First-principles data

## Zr6Co5Bi6 (space group Pmm2)
DFT-r2SCAN results
shear modulus: 61 GPa
Young's modulus: 156 GPa

## Cu7S4 (space group P1), (012) surface
DFT-r2SCAN results
remark: perhaps lowered by a distortion
surface energy: 0.3 J/m2

## KSr2CuO3 (space group Pmma, no. 51)
DFT-r2SCAN results
bulk modulus: 69 GPa

## Mg9MnO10 (space group Cmmm, no. 65)
DFT-r2SCAN results
density: 3.80 g/cm³
energy above competing phases: 14 meV/atom
cohesive energy: 5.20 eV/atom

## CoNi7 (space group Fm-3m, no. 225)
DFT-r2SCAN results
bulk modulus: 217 GPa

## BiSe2 (space group C2/m, no. 12), no spin
rev-vdW-DF2 results
energy of formation: -0.2 eV/atom

## U2V2O9(SeO4)2 (space group P-1, no. 2)
r²SCAN+rVV10 results
computed band gap: 2.4 eV

## YSn3 (space group P63/mmc, no. 194)
a learned potential, on a structure that the potential relaxed and DFT didn't results
volume by a learned potential, on a structure that it relaxed and DFT didn't: 25.32 Å³ per atom
formation energy by a learned potential, on a structure that it relaxed and DFT didn't: -0.443 eV per atom
energy above rivals by a learned potential, on a structure that it relaxed and DFT didn't: 90 meV per atom
experiment: YSn3 (Pm-3m): formation enthalpy -209.2 kJ/mol (calorimetry)

## BiZn8Co15S32 (space group R-3m, no. 166)
DFT-r2SCAN results
energy of formation: -0.6 eV/atom

## IrSbS (space group Pca21, no. 29)
r²SCAN+rVV10 results
density: 10.34 g/cm³
energy above competing phases: -115 meV/atom
cohesive energy: 5.05 eV/atom
experiment: IrSbS (pyrite type, P213): density 10.45 g/cm³ (298 K, ordered, X-ray density)

## NiV3O6 (space group R3)
DFT-r2SCAN results
density: 5.25 g/cm³
energy above competing phases: 21 meV/atom
cohesive energy: 5.94 eV/atom
states at Fermi level: 0.50 per eV per atom

## CaYSi2Te6 (space group P21, no. 4), (101) facet
r²SCAN+rVV10 results
surface energy: 0.4 J/m2

## KNaSr2Ti2Ta2N8 (space group P4/nmm, no. 129)
DFT-r2SCAN results
density: 5.49 g/cm³
energy above competing phases: 64 meV/atom
cohesive energy: 5.62 eV/atom

## PrMnNi4 (space group Cmmm, no. 65)
DFT-r2SCAN results
energy of formation: -0.2 eV/atom

## SrGe4O9 (space group P321, no. 150)
DFT-HSE06 results
volume: 13 Å³/atom
experiment: volume 12.60 Å³/atom (293 K, diffraction)

## HgZn6BeTe8 (space group P-42m)
r²SCAN+rVV10 results
shear modulus: 25 GPa
Young's modulus: 64 GPa

## BiIrMo3O12 (space group R-3), (0001) surface, on: cation
DFT-r2SCAN results
adsorption energy of H2O on a metal or metalloid ion: -0.92 eV
adsorption energy of NH3 on a metal or metalloid ion: -0.90 eV
adsorption energy of H2O on a metal or metalloid ion less that of NH3: -0.02 eV

## BaLa2BC2O (space group Cmcm, no. 63)
DFT-r2SCAN results
density: 6.03 g/cm³
energy above competing phases: 118 meV/atom
cohesive energy: 5.91 eV/atom
states at Fermi level: 0.37 per eV per atom

## Li3Ca9Nd3Mg34Zn9 (space group R3m, no. 160)
DFT-r2SCAN results
density: 2.70 g/cm³
states at Fermi level: 0.49 per eV per atom

## Mg2Cu (space group Fddd, no. 70), (133) facet
DFT-r2SCAN results
work function: 3.8 eV

## Ti3Al (space group I4/mmm), (112) surface
DFT-r2SCAN results
work function: 4.3 eV

## Cd4Te3S (space group I-42m)
DFT-HSE06 results
computed band gap: 1.6 eV

## Cs6CaGe8 (space group Pa-3, no. 205), (210) facet
DFT-r2SCAN results
surface energy: 0.3 J/m2

## BaCu3 (space group R-3m, no. 166)
DFT-r2SCAN results
net moment: 0.0 μB/atom